Compound & System & Method & Average volume per atom [Å3/atom] & measured \\
\hline
fcc H$_{2}$Sc & +1% biaxial strain in the (001) plane & PBEsol & 8.9 & unstrained H2Sc (Fm-3m): volume = 9.12 Å³/atom (diffraction) \\